DFT results

SnS2 (P63/mmc) was studied in PBE+D3(BJ), where its relative total energy (I4/m phase taken as zero) equals 163.1 meV per atom.

Na2CeTe2F (Cmmm, #65) was studied in PBE, where its formation energy from the elements equals -1.62 eV atom⁻¹.

When unstrained Zn (P63/mmc) is measured, the volume is 15.21 Å³/atom (diffraction). hcp zinc (ε_[0001] = -2%, uniaxial) was studied in PBEsol, where its volume per atom equals 14.0 Å³/atom.

Ag3Cl2Br (P-6m2) was studied in PBE, where its formation energy from the elements equals -0.40 eV atom⁻¹.

Measurements on PbSnS2 (teallite, Pnma) find a density of 6.48 g/cm³ (from X-ray cell). PbSnS2 (R3m, #160) was studied in rev-vdW-DF2, where its crystal density equals 5.123 g cm⁻³, its average nearest-neighbor distance ⟨dNN⟩ equals 2.649 Å, its lattice parameter a equals 3.828 Å, its cell length c equals 29.89 Å and its ⟨dNN⟩ (Pb site, 3-fold coordination) equals 2.674 Å.

Cd5Hg3Te8 (Cm, #8) was studied in TASK, where its hole effective mass (harmonic mean over directions) equals 0.172 mₑ.

Within PBE, InScNAs (P3m1, #156) (remark: without LO-TO splitting) is found to have a highest Γ-point phonon frequency of 453 cm⁻¹.

KSrCO3F (P-6m2, #187) ((11-20)-plane biaxial strain: +1%) was studied in PBE, where its strain perpendicular to the (11-20) plane equals -0.661 %.

Mg2CdZn3O6 (P3m1, #156) ((0001)-plane biaxial strain: +3%) was studied in MACE-MPA-0 (machine-learned potential), where its volume per atom equals 13.4 Å³/atom.

Within PBE, Ge3Si3N8 (Imm2, #44) (remark: without LO-TO splitting) is found to have a highest Γ-point phonon frequency of 881 cm⁻¹.

Within PBEsol, CdPtF6 (R-3) is found to have a computed minimum direct band gap of 2.234 eV.

Within PBE, Sr2RhO4 (I4/mmm) is found to have a density of states within about 0.2 eV of the Fermi energy of 0.556 states/eV per atom, a DOS spin polarization near EF of -27.18 % and a largest atomic spin magnetic moment of 0.466 Bohr magnetons.

Within PBEsol, Sr2ZrTiO6 (P4/mmm, #123) is found to have a C33 of 340.2 GPa and a C44 of 89.82 GPa.

Mg3VO4 (Pm-3m, #221) was studied in revPBE, where its computed electronic band gap equals 0.62 eV.

Within PET-OMat-S (machine-learned potential), Ni5Zn4Sn (P4/mmm) (remark: without LO-TO splitting) is found to have a highest Γ-point phonon frequency of 232 cm⁻¹.

Ag2NiSn (Pm) (+2.25% biaxial strain in the (001) plane) was studied in LDA, where its density of states within about 0.2 eV of the Fermi energy equals 0.418 states/eV per atom.

Within PBEsol, Ni2GeSi (Pmc21, #26) ((010)-plane biaxial strain: +3%) is found to have a density of states within about 0.2 eV of the Fermi energy of 0.257 states/eV per atom, an energy relative to the unstrained structure of 16.71 meV per atom and an average in-plane normal stress (+ tensile, − compressive) of 6.756 GPa.

BaSrCoNiO5 (Pmmm) (at 4 GPa) was studied in LDA, where its volume per atom equals 11.8 Å³/atom.

Within MACE-MPA-0 (machine-learned potential), Ba2SnPbO6 (P4/mmm, #123) (remark: without LO-TO splitting) is found to have a highest Γ-point phonon frequency of 636 cm⁻¹.

Within GLLB-SC, KNaF2 (R-3m, #166) is found to have a computed electronic band gap of 12.05 eV.

V2RuNiSi2 (R3m, #160) was studied in PBEsol, where its crystal density equals 6.214 g cm⁻³, its average nearest-neighbor distance ⟨dNN⟩ equals 2.369 Å, its lattice parameter a equals 3.908 Å, its cell length c equals 19.26 Å and its ⟨dNN⟩ (Ru site, 8-fold coordination) equals 2.421 Å.

CuNi7 (Fm-3m, #225) was studied in PBEsol, where its lattice parameter a equals 6.947 Å, its crystal density equals 9.400 g cm⁻³ and its average nearest-neighbor distance ⟨dNN⟩ equals 2.456 Å.

In2Ga2AlAs5 (Cm, #8) (ε_[001] = +0.5%, uniaxial) was studied in PBE+D3(BJ), where its computed minimum direct band gap equals 0.223 eV.

Within PBE+D3, InGa3Se4 (Cm, #8) is found to have a hole effective mass (harmonic mean over directions) of 0.180 mₑ.